Sb3B5N8 [P3m1], on the lattice of Al3B5N8; PBE+D3(BJ); D(E) averaged from about 0.4 eV below to about 0.4 eV above E_F 0.130 states/eV per atom
Ba2TiPbO6 [Fm-3m]; DFT (PBE) (remark: doubtful); calculated energy band gap 1.21 eV
ordered In0.25Al0.75P [P3m1], +2% biaxial strain in the (11-20) plane; CHGNet 0.3.0 (machine-learned potential); average volume per atom 22.1 Å³ per atom
Li4MnCo3O8 [R-3m], -1% biaxial strain in the (0001) plane; DFT (PBE) (remark: doubtful: the average over energy may be far from the value at the Fermi level itself, and can even change the other way); spin polarisation in the vicinity of the Fermi level -74.62 %
Cr2OsO6 [P42/mnm]; PBE+U; calculated k-mesh bandgap (can be wider than the actual bandgap, values under 0.1 eV given as 0) 0.00 eV
half-Heusler TiNiGe [F-43m]; PW91; K_0 145 GPa
Cu3Au-type Pt3Sn; revPBE; D(E) averaged from about 0.2 eV below to about 0.2 eV above E_F 0.295 states/eV per atom; Fermi-surface average of v_F 3.093 10⁵ m/s
BaSrRu2O6 [Imm2], -0.8% biaxial strain in the (001) plane; DFT (PBE); lattice parameter a 5.617 Å; cell parameter along the b axis 7.933 Å; lattice parameter c 5.742 Å; mass per unit volume 6.789 g/cm3; mean distance to the closest neighbouring atom 2.125 Å; distance from strontium to the closest atom in its first coordination shell 2.553 Å
GaAlO3 [R3]; DFT (PBE); E_form -2.35 eV per atom
Sn3Si2C3 [P3m1]; DFT (PBEsol); E_form 0.70 eV per atom
RbK2Mn3F9 [P63/mmc]; PBE+U; average volume per atom 16.3 Å³ per atom
Si7C6Ge [R3m], at 3 GPa; GFN1-xTB (tight binding); calculated energy band gap 0.00 eV
YSc4N5 [R-3m]; DFT (PBEsol); average volume per atom 11.8 Å³ per atom
Pt3Zn3Sn2 [Pmm2], +2% biaxial strain in the (010) plane; DFT (PBEsol); lattice parameter a 4.169 Å; cell parameter along the b axis 5.602 Å; lattice parameter c 5.859 Å; mass per unit volume 12.37 g/cm3; mean distance to the closest neighbouring atom 2.641 Å; distance from tin to the closest atom in its first coordination shell 2.801 Å
Mg4Sn3SiAs8 [P3m1]; DFT (PBE); E_form -0.23 eV per atom
Sc2In2Al3N7 [R3m], -1% biaxial strain in the (0001) plane; CHGNet 0.3.0 (machine-learned potential); average volume per atom 10.5 Å³ per atom
Ga5AlPAs5 [P3m1], +1% uniaxial strain along [1-100]; DFT (PBE); electron effective mass 0.04 m_e
Bi5Sb3S12 [Pm], on the lattice of Bi5Sb3Se12; DFT (PBEsol); calculated lowest direct band-gap energy E_dir 1.217 eV
YPbPS [P4/mmm], +2.4% biaxial strain in the (001) plane, other dimensions held; SevenNet-0 (machine-learned potential); total energy per atom referenced to zero strain 15.75 meV per atom; average in-plane stress (tensile positive) 4.046 GPa
CaNi2Se4 [Fd-3m]; DFT (PBEsol); calculated energy band gap 0.00 eV
ScAl3N4 [Cc]; r²SCANh (remark: doubtful: it includes the strain energy of another functional's geometry); energy relative to the Cm ordering with 42% unlike pairs -10.97 meV per atom
HfPd3 [R-3m]; PET-OMat-S (machine-learned potential); average volume per atom 16.1 Å³ per atom; vs experimental value: HfPd3 (P63/mmc): volume = 15.57 Å³/atom (diffraction)
Ti2Co21B6 [Fm-3m]; DFT (PBE); E_form -0.30 eV per atom
CaCdCl4, ultrathin sheet, +1.5% uniaxial strain in its plane, at right angles to a shortest lattice vector; DFT (PBE); total energy per atom referenced to zero strain 0.401 meV per atom; uniaxial membrane stress (negative in compression) 0.330 N/m
Ti6SiSb [P-6m2], at 7.5 GPa; DFT (PBEsol); D(E) averaged from about 0.2 eV below to about 0.2 eV above E_F 1.057 states/eV per atom
Zn4Ta2O9 [P-3c1], +2% biaxial strain in the (10-10) plane; DFT-LDA; lattice parameter c 14.29 Å; mass per unit volume 7.853 g/cm3; distance from tantalum to the closest atom in its first coordination shell 1.882 Å; longest Ta–X distance (X = first-shell neighbor) 2.147 Å; strain perpendicular to the (10-10) plane -1.937 %
CsCaI2Br [Pmmm], -1% biaxial strain in the (001) plane; DFT (PBEsol) (remark: without LO-TO splitting); top zone-centre optical mode 244 1/cm
emplectite CuBiS2, +3% uniaxial strain along [100], other dimensions held; DFT (PBE); mean distance to the closest neighbouring atom 2.409 Å; distance from bismuth to the closest atom in its first coordination shell 2.618 Å; longest Bi–X distance (X = first-shell neighbor) 2.717 Å
Cr2GeO4F2 [Pnma]; DFT (r2SCAN) (remark: not the ground state; doubtful); m_h* (harmonic average over directions) 5.658 m_e
Li2Ga2SiGe3O12 [P1]; PBE0; calculated lowest direct band-gap energy E_dir 5.762 eV
Sb2Fe2Al2O9 [Pbam]; DFT (r2SCAN); net magnetization 0.00 μB/atom
HfSiO4 [I-4m2]; DFT-LDA; polycrystalline shear modulus in the Voigt-Reuss-Hill approximation 73.85 GPa; Hill Young's modulus E_H 199.6 GPa; second-order elastic constant C11 373.6 GPa; second-order elastic constant C12 130.6 GPa; second-order elastic constant C13 165.1 GPa; vs experimental value: HfSiO4 (I41/amd): Young's modulus = 297 GPa (powder, nanoindentation)